Task: estimate the PBE+U result for orthorhombic EuMoC4 (Pbam, #55).
Answer: net magnetic moment 1.17 μB per atom

Q: What does PW91 give for monoclinic Sr3CdFe2O6 (C2/m, #12) (-0.8% biaxial strain in the (100) plane)?
A: The net magnetic moment is 0.56 μB per atom.

Q: What does r2SCAN meta-GGA give for hexagonal V2SbTe2 (P63/mmc, #194) (on the lattice of Ni2SbTe2)?
A: The net magnetic moment is 0.69 μB per atom.

Task: estimate the DFT-LDA result for C14 Laves phase TiFe2 (P63/mmc).
Answer: net magnetic moment 0.40 μB per atom

In experiments on unstrained FeB (Pnma), the saturation moment per atom is 0.56 μB (extrapolated to 0 K).
Task: estimate the DFT (PBEsol) result for FeB (Pnma) (+2.4% uniaxial strain along [010]).
Answer: net magnetic moment 0.54 μB per atom

Q: What does PW91 give for cubic FeN (Fm-3m, #225) (on the lattice of VN)?
A: The net magnetic moment is 1.23 μB per atom.

Q: What does r2SCAN meta-GGA give for orthorhombic RbCrOF3 (Pbam, #55)?
A: The net magnetic moment is 0.00 μB per atom.

Q: What does DFT (PBEsol) give for monoclinic CoAu2AgSn4 (P2/m, #10) (+0.5% uniaxial strain along [010])?
A: The net magnetic moment is 0.04 μB per atom.

Task: estimate the vdW-DF2 result for tetragonal CaMn2Ga2 (I4/mmm, #139).
Answer: net magnetic moment 1.09 μB per atom

Q: What does DFT (PBE) give for hexagonal FeCo2Ni (P-6m2, #187)?
A: The net magnetic moment is 1.62 μB per atom.

In experiments on Co2MnGa (Fm-3m), the saturation moment per atom is 1.012 μB (L21 full Heusler (Cu2MnAl type), magnetometry).
Q: What does AM05 give for Heusler Co2MnGa?
A: The net magnetic moment is 1.03 μB per atom.

Q: What does DFT (PBEsol) give for tetragonal TiNiAl2 (I4/mmm, #139)?
A: The net magnetic moment is 0.01 μB per atom.

Q: What does DFT (PBEsol) give for rhombohedral Li3Ti2Ir3B (R3m, #160) (on the lattice of Li3Zr2Ir3B)?
A: The net magnetic moment is 0.03 μB per atom.

Task: estimate the DFT (PBE) result for an atomically thin sheet of VSe2 (-1.5% uniaxial strain along a shortest lattice vector) (remark: doubtful).
Answer: net magnetic moment 0.23 μB per atom

Task: estimate the DFT (PBEsol) result for hexagonal Mn2CoPdGe2 (P-6m2, #187) (on the lattice of Mn2CoNiGe2).
Answer: net magnetic moment 0.89 μB per atom

Q: What does HSE06 hybrid DFT give for hexagonal InMnO3 (P63/mmc, #194) (-1.6% biaxial strain in the (0001) plane) (remark: not the ground state)?
A: The net magnetic moment is 0.80 μB per atom.